First-principles data

* orthorhombic Ti (Fddd): HSE06 V/N 17 Å³/atom [measured: Ti (P63/mmc): volume 17.64 Å³/atom (diffraction)]
* VAs4 (C2/c): PBEsol V/N 19 Å³/atom
* monoclinic CdSc$_{2}$In intermetallic (C2/m): r2SCAN unit-cell edge length a 7.052 angstrom, b lattice parameter 7.075 angstrom, cell length c 3.538 angstrom, ρ$_{calc}$ 5.968 g/cm^3, average nearest-neighbor distance 3.059 angstrom, Cd–neighbour distance averaged over the 12 closest atoms 3.217 angstrom
* Ga5P4Sb (I-4m2): MACE-MPA-0 (machine-learned potential) lowest zone-center optical phonon frequency (negative if imaginary) 56.13 cm⁻¹
* monoclinic BeCdHgTe$_{3}$ (beryllium cadmium mercury telluride) (Cm): PBEsol (remark: doubtful) ε(0) 14
* rhombohedral InGa$_{6}$P$_{5}$As$_{2}$ (R3m), uniaxial strain ε = -2.25% along [11-20]: rMS-RPBEl calculated E$_{g}$ 0.6 eV
* trigonal RbCu$_{3}$SSe (P3m1): LDA V/N 24 Å³/atom
* hexagonal YSi$_{2}$, uniaxial strain ε = +2.4% along [1-100]: r2SCAN lowest zone-center optical phonon frequency (negative if imaginary) 129.6 cm⁻¹
* rhombohedral ordered In$_{0.2}$Ga$_{0.2}$Al$_{0.6}$N (R3m): r2SCAN+rVV10 ΔE$_{f}$ -1.1 eV per atom
* orthorhombic Na$_{2}$AgBi intermetallic (Cmcm): PET-OMAD-S+D3(BJ) (machine-learned potential) bulk modulus B 30 GPa
* orthorhombic PbCd$_{2}$Se$_{3}$ (lead cadmium selenide) (Imm2), fixed PbCd$_{2}$S$_{3}$ cell: HSE06 calculated E$_{g}$ 1.9 eV
* hexagonal BaSnTeO$_{6}$ (P-6c2), fixed BaGeTeO$_{6}$ cell: r2SCAN average nearest-neighbor distance 2.001 angstrom, avg. NN distance at the Sn site (6 neighbors) 2.024 angstrom
* triclinic Al$_{7}$P$_{4}$SbAs$_{2}$ (P1): r2SCAN mean clamped-ion dielectric constant 8.119, orientationally averaged refractive index in the long-wavelength limit 2.849
* tetragonal ZrAgGa intermetallic (I4mm): HISS calculated E$_{g}$ 0.0 eV
* rhombohedral InGa$_{6}$P$_{7}$ (indium gallium phosphide) (R3m): HSE06 calculated E$_{g}$ 2.0 eV
* tetragonal NbCo$_{2}$Cu intermetallic (P4/mmm): PBEsol ΔE$_{f}$ -0.1 eV per atom